formula & space group & case & method & remark & result & experimental value \\
\hline
CuSnO2 & P4mm & sheet, 4 layers & rev-vdW-DF2 & doubtful & vacuum work function 5.3 eV & - \\
monoclinic WSTe & Pm & - & vdW-DF-cx & - & near-Fermi-level density of states (DOS, window half-width ≈ 0.4 eV) 0.302 states/eV per atom & - \\
orthorhombic Na$_{5}$LiC$_{6}$(010) & Imm2 & 18.2 Å film & HSE06@PBE & - & calculated band gap 4.5 eV & - \\
monoclinic Mg$_{3}$Zn$_{2}$O$_{5}$ & C2/m & - & rigid-ion Morse (force field) & - & minimum optical phonon frequency ω$_{min}$ at the Γ point (imaginary modes negative) 147.2 cm-1 & - \\
trigonal Ga$_{2}$AlP$_{3}$ & P3m1 & neutral Al-on-Ga antisite defect (site 1 of 2), 54-atom cell, from the pure elements & PBE & - & formation energy -0.4 eV & - \\
monoclinic Ge$_{2}$Si & C2/m & neutral missing Ge atom (next to 3 Ge and 1 Si), under +0.5% of biaxial strain in the (001) plane ({311} on the underlying cubic axes), 36-atom cell, Ge-rich & PBE & doubtful: it includes the strain energy of another functional's geometry & formation energy 2.2 eV & - \\
orthorhombic Ba$_{2}$Sn & Pnma & - & MACE-MPA-0 (machine-learned potential) & - & V/N 43 Å3/atom & - \\
hexagonal TaMoCN(11$\bar{2}$0) & P$\bar{6}$m2 & 5.8 Å film & PBEsol & - & calculated band gap 0.0 eV & - \\
C11b MoGe$_{2}$(110) & - & 9.4 Å film & PBEsol & - & near-Fermi-level density of states (DOS, window half-width ≈ 0.2 eV) 0.664 states/eV per atom & - \\
orthorhombic Ti$_{2}$WNbSi$_{4}$ & Pmm2 & - & r²SCAN & - & V/N 15 Å3/atom & - \\
cubic NaLi$_{3}$Cl$_{4}$ & Pm$\bar{3}$m & - & PBEsol & - & average ε$_{∞}$ 2.896; n$_{∞}$ (orientational average) 1.702; birefringence (n$_{e}$ − n$_{o}$) 0.000 & - \\
trigonal AuZnGa & P31m & In atom occupying an Au lattice site (next to 6 Ga and 3 Zn), 1 in 9 & PBEsol & - & substitution energy E$_{sub}$ 1.4 eV & - \\
orthorhombic RuC$_{2}$ & Pmmn & neutral missing C atom, 24-atom cell, Ru-rich & PBEsol & - & formation energy 3.1 eV & - \\
SiGe & Pmma & neutral Si vacancy, 32-atom cell, Si-rich & AM05 & doubtful: it includes the strain energy of another functional's geometry & formation energy 3.1 eV & - \\
W₂ReS₆ & Cm & - & optB88-vdW & - & V/N 18 Å3/atom & - \\
cubic Sn$_{3}$SiC$_{4}$ & P$\bar{4}$3m & - & LAK & - & directional harmonic mean hole mass ⟨1/m$_{h}$*⟩⁻¹ 0.539 m₀; mixing energy relative to SnC and SiC in the F$\bar{4}$3m structure 88.37 meV/atom & - \\
rhombohedral ScAlO$_{3}$ & R32 & Ti atom occupying a Sc lattice site, 1 in 8 & AM05 & - & net μ$_{spin}$ per cell 1 μB; maximum spin magnetic moment on a single atom 0.689 μB & - \\
osbornite (TiN) & - & (001) slab, 10.5 Å film & PBE & doubtful: it includes the strain energy of another functional's geometry & γ$_{surf}$ 1.3 J/m^2 & - \\
trigonal InGaSe$_{2}$ & P3m1 & P atom occupying a Se lattice site (site 3 of 4), 25% P & HSE06+D3(BJ) & - & calculated energy of the lowest unoccupied state relative to the highest occupied state 0.000 eV & - \\
sphalerite ZnSe & - & Ga atom occupying a Zn lattice site, 1 in 16 & LDA & - & maximum spin magnetic moment on a single atom 0.279 μB & - \\
TaTi3Si3Ge & Pmm2 & - & r²SCAN & - & cell parameter a 3.587 Å; lattice parameter b 4.494 Å; c-axis lattice parameter 7.518 Å & - \\
orthorhombic ZrB$_{2}$ & Cmmm & - & PET-OMat-S (machine-learned potential) & - & V/N 10 Å3/atom & ZrB2 (P6/mmm): volume 10.18 Å³/atom (diffraction) \\
trigonal TiMoSeTe$_{3}$ & P3m1 & neutral Mo-on-Ti antisite defect, 24-atom cell, from the pure elements & LDA & doubtful: it includes the strain energy of another functional's geometry & formation energy 1.8 eV & - \\
tetragonal AlIn & P4/mmm & - & PBEsol & - & V/N 21 Å3/atom & - \\